Simulation summary

According to GGA-PBEsol, trigonal InMnGaF$_{6}$ (space group P312) has a mean electron effective mass of 0.51 m_e. At the r²SCAN level, tetragonal BaTi$_{2}$SnO$_{6}$ (space group P4/mmm) (remark: doubtful) shows a mean electron effective mass of 0.67 m_e. At the r²SCAN+D3(BJ) level, monoclinic C$_{6}$H$_{3}$F$_{3}$ (space group C2/c) shows a mean electron effective mass of 3.05 m_e. At the r²SCAN+D3(BJ) level, triclinic C$_{10}$H$_{9}$IN$_{2}$O (space group P-1) shows a mean electron effective mass of 2.59 m_e. According to r²SCAN, monoclinic BeHgZnCdS$_{4}$ (space group Cm) has a mean electron effective mass of 0.18 m_e. At the SG4 level, orthorhombic PF$_{3}$ (space group Ama2) (pressure: 8 GPa) (remark: doubtful) shows a mean electron effective mass of 2.16 m_e. According to r²SCAN+D3(BJ)-ATM, C6H4Br2O2S (space group Pc) (-2% biaxial strain in the (001) plane) has a mean electron effective mass of 1.02 m_e. Experimentally, unstrained Si (Fd-3m) has an electron mass of 0.191 mₑ (the transverse mass). According to MS0, lonsdaleite Si (strained +0.75% in shear between [0001] and [1-100]) (remark: doubtful) has a mean electron effective mass of 0.29 m_e. At the r²SCAN level, rhombohedral Mg$_{3}$Be$_{4}$S$_{3}$Te$_{4}$ (space group R3m) (remark: doubtful) shows a mean electron effective mass of 0.41 m_e. At the mBJ level, Mg3N2 (space group P-3m1) shows a mean electron effective mass of 0.26 m_e. At the PBEsol+U level, hexagonal MgCdZnSe$_{3}$ (space group P6$_{3}$mc) (pressure: 6 GPa) shows a mean electron effective mass of 0.12 m_e. At the PBEsol+D3(BJ) level, cubic Ge$_{3}$Cl$_{8}$ (space group F-43c) (pressure: 6 GPa) shows a mean electron effective mass of 1.72 m_e.